DFT results

formula & space group & case & functional & remark & result & measured \\
\hline
MnBiS2Br & C2/m & - & hybrid DFT (HSE06) & not the ground state & net magnetic moment μ 1.0 μ_B/atom & - \\
L10 VIr & P4/mmm & Na substituting for V, 1 in 16 & DFT (r2SCAN) & - & average DOS within approximately ±0.4 eV of the Fermi level 1.026 states/eV per atom & - \\
V5Ga2Si & Fmmm & - & hybrid DFT (HSE06) & - & average DOS within approximately ±0.4 eV of the Fermi level 0.400 states/eV per atom & - \\
MgTi5N6 & C2/m & bismuth atom occupying a titanium lattice site (site 1 of 3), 1 in 15 & BEEF-vdW & - & average DOS within approximately ±0.4 eV of the Fermi level 0.327 states/eV per atom & - \\
CoNiAuAgSn4 & Cm & - & hybrid DFT (HSE06) & - & calculated Eg 0.0 eV & - \\
MoCoSi & F-43m & nickel atom occupying a cobalt lattice site, 1 in 8 & DFT-PBEsol & - & largest single-site spin moment (m_max) 0.000 μ_B & - \\
LiNbO3-type ZnSnO3 & - & - & MACE-MPA-0 (machine-learned potential) & - & formation energy -1.7 eV atom⁻¹ & - \\
Hf6Zr2Mn & P-62m & tantalum atom occupying a zirconium lattice site, 1 in 6 & DFT (r2SCAN) & - & ΔE_sub 0.2 eV & - \\
La2Co5B4 & Fmmm & - & DFT (r2SCAN) & - & average DOS within approximately ±0.4 eV of the Fermi level 0.431 states/eV per atom & - \\
ordered MgS0.6Te0.2Se0.2 & Imm2 & - & hybrid DFT (HSE06) & - & average distance d_avg from Te to the 6 nearest atoms 2.843 Å & - \\
MoPd2Si3 & Pmc21 & (110) surface, 9.6 Å film & PET-OMAD-S (machine-learned potential) & - & surface energy γ 2.0 J/m^2 & - \\
MgZrNi2 & Amm2 & (010) surface, 10.1 Å film & r2SCAN+rVV10 & - & average DOS within approximately ±0.2 eV of the Fermi level 0.724 states/eV per atom & - \\
Y3ScAg2 & P4/mmm & (110) surface plane, 10.1 Å film & rMS-RPBEl & - & average DOS within approximately ±0.2 eV of the Fermi level 1.077 states/eV per atom & - \\
AuAl & Pnma & - & r2SCAN+SOC & doubtful: the cell's symmetry or starting geometry may have kept it from a lower structure & average DOS within approximately ±0.4 eV of the Fermi level 0.213 states/eV per atom & - \\
Ca4BiTe2I & I4/mmm & (100) surface plane, 15.8 Å film & hybrid DFT (HSE06) & - & ionization potential (IP) 4.3 eV & - \\
ScCu6O8 & Fm-3m & neutral O vacancy, 30-atom cell, from the pure elements & hybrid DFT (HSE06) & doubtful: it includes the strain energy of another functional's geometry & formation energy E_f 1.2 eV & - \\
FeAu4 & - & (101) surface slab, about 8 Å thick ({551} on the underlying cubic axes), with Cu for the outermost Au & DFT (LDA) & - & average DOS within approximately ±0.2 eV of the Fermi level 0.672 states/eV per atom; spin polarization ratio near the Fermi energy -48.31 %; largest single-site spin moment (m_max) 2.923 μ_B & - \\
La2PoH4 & R-3m & neutral H vacancy (10-fold site), 49-atom cell, from the pure elements & hybrid DFT (HSE06) & doubtful: it includes the strain energy of another functional's geometry & formation energy E_f 1.1 eV & - \\
Li2IrSi3 & P63/mmc & (10-10) surface plane, 12.9 Å film & DFT (r2SCAN) & - & calculated Eg 0.0 eV & bulk Li2IrSi3 (phase not stated): band gap 0 eV (a metal, no gap) \\
In3Al2NP4 & Cm & (010) surface plane, 3.9 Å film & DFT-PBEsol & - & calculated Eg 2.1 eV & - \\
GdFeO3-type YVO3 & - & - & DFT (r2SCAN) & - & largest single-site spin moment (m_max) 1.617 μ_B & ordered moment 1.6 μB (distorted perovskite, below 71 K, for V, neutron scattering) \\
CsRbTl2I4 & P2/m & neutral Cs-on-Rb antisite, 32-atom cell, from the pure elements & r2SCAN+rVV10 & - & formation energy E_f -0.1 eV & - \\
KIO2F2 & Pca21 & (100) surface, 8.3 Å film & DFT (r2SCAN) & - & ionization potential (IP) 6.8 eV & - \\
La4As2TeS & Imma & - & DFT-PBEsol & - & mean atomic volume 29 Å3/atom & - \\
Cu2SnSSe2 & Cmc21 & (110) surface plane, 5.9 Å film & hybrid DFT (HSE06) & doubtful: it includes the strain energy of another functional's geometry & surface energy γ 0.3 J/m^2 & - \\
ordered Cd0.2Zn0.8Te & I-4 & (100) surface plane, 4.9 Å film & DFT (r2SCAN) & - & surface energy γ 0.5 J/m^2 & - \\
Sc4BiSb2 & I-42d & - & SOGGA & - & average DOS within approximately ±0.4 eV of the Fermi level 0.970 states/eV per atom & - \\
CoPt2 & I41/amd & (001) surface plane, 22.9 Å film & DFT-PBEsol & - & surface energy γ 2.8 J/m^2 & - \\
BaCo2B2 & I4/mmm & (101) surface plane, 13.7 Å film & r2SCAN+rVV10 & - & average DOS within approximately ±0.2 eV of the Fermi level 0.423 states/eV per atom & - \\
ZrAg2 & I4/mmm & - & DFT-PBEsol & - & average DOS within approximately ±0.4 eV of the Fermi level 0.527 states/eV per atom & - \\
Ta2Mn3Ge & P63/mmc & neutral tantalum-site vacancy, 36-atom cell, from the pure elements & MACE-MPA-0 (machine-learned potential) & - & formation energy E_f 3.2 eV & - \\
RuRhZnSn & F-43m & neutral Sn vacancy, 32-atom cell & hybrid DFT (HSE06) & - & average DOS within approximately ±0.4 eV of the Fermi level 0.363 states/eV per atom & - \\